[LDA] BeAgGaS3 (space group P-1), (100) slab, 14.6 Å thick film: electron affinity χ = 5.55 eV
[r2SCAN] GaAs: volume per atom = 22.9 A^3/atom; vs measured: volume 22.59 Å³/atom (diffraction)
[PBE] InGaAs2 (space group Cm), (010) surface, 8.4 Å film: electron affinity χ = 4.00 eV
[PBEsol] Co2Cu (space group P2/m), (001) slab, 6.1 Å thick film: magnetic moment per atom = 1.15 μB/atom
[PET-MAD-S 1.6 (machine-learned potential)] In2GaSb3 (space group Imm2): lowest zone-center optical phonon frequency (negative if imaginary) = 47.84 cm^-1
[PBEsol] VCoNiSi3 (space group R3m), (11-20) slab, 7.6 Å thick film: surface energy γ = 2.26 J m⁻²
[PBE] L12 Pd3Fe, Cr atom occupying a Fe lattice site, 1 of 8 replaced: DOS near E_F (about ±0.4 eV) = 1.036 states/eV per atom, spin polarization near the Fermi level = -32.81 %, net spin magnetization integrated over the cell = 33.59 μ_B, maximum local spin moment = 3.317 μ_B
[PBE+D3(BJ)] HfSnSe4 (space group P2/m): volume per atom = 25.2 A^3/atom